With PBE, we obtain for rhombohedral Zn3Mg4O7 (R-3m) a computed band gap of 1.85 eV. Calculations on tetragonal YMgKN2 (P-4m2) (at 2 GPa) with revPBE+SOC yield a mean electron mass of 0.34 m_e. With PBE+D3, we obtain for orthorhombic SnGe3O8 (Immm) (+1.2% uniaxial strain along [010]) a hole mass (harmonic mean over directions) of 1.364 m_e. Calculations on orthorhombic VWGe2 (Pmm2) with LDA yield a computed band gap of 0.00 eV. With PBEsol, we obtain for an ultrathin sheet of V3Se4S2 a work function of 5.13 eV. With r2SCAN, we obtain for monoclinic CdMgGe2O4 (Pm) (on the lattice of MgCdSn2O4) (remark: doubtful) a mean electron mass of 0.76 m_e. Calculations on rhombohedral Al4GaP4As (R3m) with GFN1-xTB (tight binding) yield a volume of 21.6 Å³/atom. Calculations on rhombohedral GaFeO3 (R32) with PBEsol+U yield a largest spin moment on one atom of 4.232 μB. In the lab, GaFeO3 (Pna21) shows an ordered moment of 3.9 μB (for Fe, Fe1 site).